First-principles data

## AgNbO3 (silver niobate) in No. 12
HSE06 results
optical absorption threshold at 10 per micron: 4.134 eV
R at 589 nm: 15.18 %
refractive index at 589 nm: 2.277
extinction coefficient k at 589 nm: 0.000
refractive index at 193 nm: 2.663
extinction coefficient k at 193 nm: 1.044

## CoAlGe in P4/nmm
r²SCAN results
formation enthalpy: -0.3 eV/atom

## VMnO4 in No. 65
r²SCAN results
remark: doubtful
density of states within about 0.2 eV of the Fermi energy: 0.273 states/eV per atom
spin polarisation of the electronic states near the Fermi level: 99.99 %
largest atomic spin magnetic moment: 3.055 Bohr magnetons

## Al2NiRu4W in No. 166
PBEsol results
volume: 13 Å^3/atom

## Ni2TiZrSi2 in No. 115
N12 results
volume: 15 Å^3/atom

## PbCdAgCuSe2Te2 in No. 1
r²SCAN results
formation enthalpy: -0.3 eV/atom

## Ag5Mg5SrBa in No. 47
r²SCAN results
volume: 24 Å^3/atom

## Hf3Y4 in No. 139
PET-OMat-S (machine-learned potential) results
VRH shear modulus G: 22.08 GPa
E_Hill: 57.96 GPa
C11: 93.08 GPa
C12: 18.19 GPa
C13: 42.74 GPa
C33: 69.88 GPa

## cubic cesium tin chloride in No. 221
LDA results
bulk elastic modulus: 31 GPa

## C10H8Br2Cl2N2Pd in No. 2, at 2 gigapascals
HSE06+D3(BJ) results
calculated direct band gap: 3.892 eV

## Ni2PtCoSi4 in No. 107
r²SCAN results
volume: 12 Å^3/atom

## CuAl2-type NiTa2 in No. 140
r²SCAN results
a-axis length: 6.195 Å
lattice constant c: 4.842 Å
volumetric mass density: 15.04 g cm⁻³
average distance from each atom to its closest neighbor: 2.558 Å
measured: a = 6.197, c = 4.86 Å (diffraction)

## C4H5IN2O in P-1, at 8 GPa
HSE06+D3(BJ) results
calculated direct band gap: 4.325 eV
directional harmonic mean hole mass ⟨1/m_h*⟩⁻¹: 2.405 m₀

## Mn2Au3 in I4/mmm
vdW-DF-cx results
remark: doubtful: it includes the strain energy of another functional's geometry
formation enthalpy: 0.0 eV/atom

## AlZn2NaSe4 in No. 42
HSE06 results
calculated VBM–CBM gap: 2.7 eV

## C8O4Se2 in No. 58
r2SCAN+D4 results
directional harmonic mean hole mass ⟨1/m_h*⟩⁻¹: 1.048 m₀

## β-cristobalite SiO2 in I-42d, +2.25% shear strain between [100] and [001]
PBEsol results
average electron effective mass: 0.55 m₀
measured: SiO2 (amorphous): electron mass 0.5 m_e (film, tunnelling effective mass, thermally grown thin oxide, Fowler-Nordheim tunnelling)

## LiMgRbTe2 in No. 119
TM results
volume: 31 Å^3/atom

## B11 AgTi
r²SCAN results
density of states within about 0.2 eV of the Fermi energy: 0.411 states/eV per atom

## Zn2Pb5Se3Te4 in No. 44
r2SCAN-L results
remark: doubtful: it includes the strain energy of another functional's geometry
formation enthalpy: -0.4 eV/atom

## BiLaMg2O6 in No. 146, R3 ordering, 50% unlike pairs
PBEsol results
formation enthalpy: -2.3 eV/atom

## C4H6AuF6N2P in No. 205, uniaxial strain ∥ [110]: -2%
rVV10 results
volumetric mass density: 3.092 g cm⁻³
average distance from each atom to its closest neighbor: 1.345 Å
smallest first-neighbour distance of phosphorus: 1.647 Å
longest P bond length in the first coordination shell: 1.648 Å
⟨ε_⊥⟩: 0.766 %

## Bi4Ag2Ba3 in No. 12
SCAN+rVV10 results
volume: 35 Å^3/atom

## ZrTiPd2 in P4/mmm, -1.5% biaxial strain in the (001) plane, other dimensions held
SevenNet-0 (machine-learned potential) results
strain energy E_s: 7.422 meV/atom
average of the two in-plane principal stresses (tension taken as positive): -4.675 GPa

## PdHf2Cr in No. 225
r²SCAN results
remark: doubtful
mean magnitude of the group velocity on the Fermi surface: 2.899 10⁵ m/s

## Ge6Se5Te in No. 12, uniaxial strain ∥ [010]: +1%
r²SCAN results
a-axis length: 17.63 Å
length of lattice vector b: 4.022 Å
lattice constant c: 8.236 Å
volumetric mass density: 5.588 g cm⁻³
average distance from each atom to its closest neighbor: 2.687 Å
smallest first-neighbour distance of germanium: 2.627 Å

## InIr4Ca2Ge3 in No. 115
OFR2 results
remark: doubtful: it includes the strain energy of another functional's geometry
formation enthalpy: -0.6 eV/atom

## MoCo4Ta5 in No. 123
PBEsol results
remark: without LO-TO splitting
highest-frequency Γ mode without LO–TO splitting: 243 cm^-1

## Be4CdS3Te2 in No. 44
HLE16 results
remark: doubtful
average electron effective mass: 0.50 m₀

## AgY4Mg3 in No. 123
rVV10 results
calculated VBM–CBM gap: 0.0 eV

## HgCdTl4S4 in No. 10, cell parameters taken from Tl4CdHgSe4
r²SCAN results
median photon energy hν for optical transitions: 4.148 eV

## Al3In4NAs6 in No. 160
PET-OMat-S (machine-learned potential) results
remark: without LO-TO splitting
highest-frequency Γ mode without LO–TO splitting: 488 cm^-1